{"compound": "InGaAl4N6 (indium gallium aluminum nitride)", "space_group": "Cm", "system": "uniaxial strain ε = -1.5% along [100]", "method": "GGA-PBEsol", "length of lattice vector a [angstrom]": 11.57, "lattice parameter b [angstrom]": 3.193, "lattice constant c [angstrom]": 7.598, "mass density [g/cm³]": 4.608, "average nearest-neighbor distance [angstrom]": 1.906, "distance from aluminum to the closest atom in its first coordination shell [angstrom]": 1.854}
{"compound": "Ba2AlNbO6 (barium aluminum niobium oxide)", "space_group": "P4/mmm", "system": "P = 7.5 GPa", "method": "r2SCAN+rVV10", "calculated direct gap E_g,dir [eV]": 1.059}
{"compound": "o-HfO2", "space_group": "Pca21", "system": "uniaxial strain ε = -2% along [100]", "experiment": "unstrained HfO2 (P21/c): volume = 11.53 Å³/atom (diffraction)", "method": "PET-MAD-S 1.6 (machine-learned potential)", "average volume per atom [Å^3/atom]": 11.0}
{"compound": "BiScO3 (bismuth scandium oxide)", "space_group": "R3c", "system": "(0001) plane strained biaxially by -1.5%, remaining dimensions unchanged", "method": "GW (G0W0 from PBEsol)", "calculated direct gap E_g,dir [eV]": 4.058}